| crystal | space group | system | functional | result | experiment |
|---|---|---|---|---|---|
| AsNO | P32 | - | RS-DDH | calculated smallest direct gap 4.886 eV | - |
| HgIn4Sb4Se | R3m | on the lattice of HgIn4As4Se | HISS | calculated smallest direct gap 0.606 eV | - |
| TiSi2C3 | P3m1 | at a pressure of 10 GPa | r2SCAN0 | calculated smallest direct gap 2.912 eV | - |
| Cs3H2F | Immm | - | r2SCAN+D3(BJ) | calculated smallest direct gap 3.182 eV | - |
| AlHCl | I4/mmm | using the InHCl cell parameters | mBJ | calculated smallest direct gap 2.987 eV | - |
| magnesium monosulfide | P42/mnm | -2% (110) biaxial strain | HSE06 | calculated smallest direct gap 4.562 eV | - |
| Mg2Zn2SeTe3 | P-4m2 | - | r2SCAN+rVV10 | calculated smallest direct gap 2.205 eV | - |
| cassiterite (tin(IV) oxide) | - | - | AM05 | calculated smallest direct gap 0.930 eV | band gap = 3.59 eV |
| BaYAuTe3 | Cmcm | using the BaLaAuTe3 cell parameters | HSE06 | calculated smallest direct gap 1.618 eV | - |
| SrZrP2O8 | C2/m | using the SrZrAs2O8 cell parameters | HSE06 | calculated smallest direct gap 5.666 eV | - |
| K2NiF4-type distrontium titanate | - | +1.5% (110) biaxial strain | HSE06 | calculated smallest direct gap 3.699 eV; energy relative to the unstrained cell 4.789 meV/atom; mean in-plane stress, positive in tension 3.963 GPa | - |
| Ba2GaTaO6 | Fm-3m | on the lattice of Ba2InTaO6 | r2SCAN+D3(BJ)-ATM | calculated smallest direct gap 3.995 eV | - |
| diindium trioxide | C2/m | - | DD-RSH-CAM+SOC | calculated smallest direct gap 3.105 eV | In2O3 (Ia-3): band gap = 2.6 eV |
| Zn2SeTe | P3m1 | at a pressure of 0.5 GPa | HISS | calculated smallest direct gap 1.872 eV | ZnSe0.5Te0.5 (alloy, F-43m) at ambient pressure: band gap = 2.12 eV |
| Al6As5Sb | P3m1 | - | PBE0-1/3 | calculated smallest direct gap 2.743 eV | - |
| RaTiO3 | Pm-3m | - | LDA | calculated smallest direct gap 1.596 eV | - |